Calculated properties

[r²SCAN+rVV10] LaAg3(CN)6·3H2O (P6_3/mcm): atomic volume = 14 Å³/atom; vs experiment: volume 14.81 Å³/atom (213 K, diffraction)